DFT results

## monoclinic WO3 (space group P21/c), Se on the W site (site 2 of 2), 1-in-8 replacement
GW (G0W0@r2SCAN) results
calculated widest gap near the Fermi level: 2.469 eV
calculated gap between filled and empty levels: 2.469 eV
experiment: undoped WO3 (P21/c): band gap 2.7 eV

## Ga2PSb (space group P1), neutral vacant Ga site (site 5 of 6), simulation box of 24 atoms
DFT-HSE06 results
calculated widest gap near the Fermi level: 0.457 eV
calculated gap between filled and empty levels: 0.000 eV

## MgV2O6 (space group C2/m), H on the O site (2-fold site), 1-in-36 replacement
DFT (LDA) results
remark: doubtful: this method may have relaxed the cell to another structure than the given one
calculated widest gap near the Fermi level: 2.277 eV
calculated gap between filled and empty levels: 0.180 eV

## Pb2Sn4Se5Te (space group P3m1), Au on the Sn site (site 2 of 4), 1-in-12 replacement
DFT-HSE06 results
calculated widest gap near the Fermi level: 0.467 eV
calculated gap between filled and empty levels: 0.000 eV

## Mg2MnCl6, neutral antisite Mg on the Cl sublattice (next to 2 Mg and 1 Mn) in a sheet, simulation box of 27 atoms
HISS results
calculated widest gap near the Fermi level: 1.931 eV
calculated gap between filled and empty levels: 1.541 eV
net spin moment of the cell: 16 μB
largest spin moment on one atom: 4.741 μB

## MgZnO2 (space group P4/nmm), Cu on the Zn site, 1-in-8 replacement
RS-DDH results
remark: doubtful
calculated widest gap near the Fermi level: 4.121 eV
experiment: Mg0.5Zn0.5O (alloy): band gap 4.5 eV (film, metastable solid solution)

## CsK2InCl6 (space group R3), Se on the Cl site (site 1 of 2), 1-in-18 replacement
DFT-r2SCAN results
calculated widest gap near the Fermi level: 2.197 eV
calculated gap between filled and empty levels: 0.901 eV

## beta-B3Si, Fe on the Si site (site 1 of 2), 1-in-8 replacement
GW (G0W0@r2SCAN) results
remark: doubtful
calculated widest gap near the Fermi level: 0.378 eV
experiment: undoped B3Si (Imma): band gap 2.0 eV (diffuse reflectance)

## wurtzite BP (space group P63mc)
PBEsol+D3(BJ) results
calculated widest gap near the Fermi level: 0.970 eV
calculated gap between filled and empty levels: 0.970 eV
experiment: BP (zinc blende, F-43m): band gap 2.0 eV

## stannite Cu2CdSnS4 (space group I-42m)
N12-SX results
remark: doubtful
calculated widest gap near the Fermi level: 1.112 eV
experiment: band gap 1.38 eV

## K5AuI4 (space group I4/mmm)
RS-DDH results
calculated widest gap near the Fermi level: 4.598 eV
calculated gap between filled and empty levels: 4.598 eV

## MgPb2SSe2 (space group Imm2), In substituting for Pb (site 2 of 2), 10% In
DFT-PBEsol results
calculated widest gap near the Fermi level: 0.264 eV
calculated gap between filled and empty levels: 0.000 eV

## Na2H4AlO4Cl (space group P4/nmm)
DD-r2SCANH results
calculated widest gap near the Fermi level: 9.250 eV
calculated gap between filled and empty levels: 9.250 eV

## B3 ZnO
SCAN0 results
calculated widest gap near the Fermi level: 3.337 eV
calculated gap between filled and empty levels: 3.337 eV
experiment: band gap 3.27 eV (zinc blende)

## BaVAsO6 (space group P312)
DD-r2SCANH results
calculated widest gap near the Fermi level: 3.726 eV
calculated gap between filled and empty levels: 3.726 eV

## ZnMoO4 (space group P2/c), V substituting for Zn, 1 in 4
DFT-r2SCAN results
calculated widest gap near the Fermi level: 2.115 eV
calculated gap between filled and empty levels: 0.138 eV
experiment: undoped ZnMoO4 (wolframite, P2/c): band gap 3.22 eV

## chalcopyrite AgAlSe2, Co on the Al site, Co doping level: 10%
DFT-r2SCAN results
calculated widest gap near the Fermi level: 0.590 eV
calculated gap between filled and empty levels: 0.018 eV
experiment: undoped AgAlSe2 (chalcopyrite, I-42d): band gap 2.55 eV

## GaBP2 (space group Pmc21), neutral antisite B on the Ga sublattice, simulation box of 32 atoms
DSH results
calculated widest gap near the Fermi level: 1.074 eV
calculated gap between filled and empty levels: 1.074 eV

## lithium niobite (LiNbO2)
HSE12s results
calculated widest gap near the Fermi level: 2.382 eV
calculated gap between filled and empty levels: 2.382 eV

## scheelite LaNbO4
DFT-HSE06 results
calculated widest gap near the Fermi level: 5.790 eV
calculated gap between filled and empty levels: 5.790 eV
experiment: LaNbO4 (monoclinic fergusonite, C2/c): band gap 4.35 eV (powder, UV-vis diffuse reflectance)

## AcOCl (space group P4/nmm)
DD-RSH-CAM results
calculated widest gap near the Fermi level: 7.012 eV
calculated gap between filled and empty levels: 7.012 eV

## CsKZnSn (space group P21/m), Rb on the Cs site, 1-in-8 replacement
DFT-HSE06 results
calculated widest gap near the Fermi level: 0.653 eV
calculated gap between filled and empty levels: 0.653 eV

## SnGe12Si3 (space group Pm), Al substituting for Ge (site 9 of 12), 1 in 24
DFT-HSE06 results
remark: doubtful: the cell isn't fully relaxed
calculated widest gap near the Fermi level: 0.499 eV
calculated gap between filled and empty levels: 0.000 eV

## CsNaHgS2 (space group C2/m), neutral Na interstitial, 30-atom cell
DFT-HSE06 results
calculated widest gap near the Fermi level: 3.183 eV
calculated gap between filled and empty levels: 0.000 eV